[optB88-vdW] CuSO4·5H2O (No. 2): ΔEf = -1.1 eV/atom [experimental value: formation enthalpy -2280 kJ/mol for CuSO4(H2O)5, or -1.125 eV/atom (triclinic)]
[PBE] L12 Pt3Y (No. 221): ΔEf = -1.0 eV/atom [experimental value: formation enthalpy -347.6 kJ/mol (direct synthesis calorimetry)]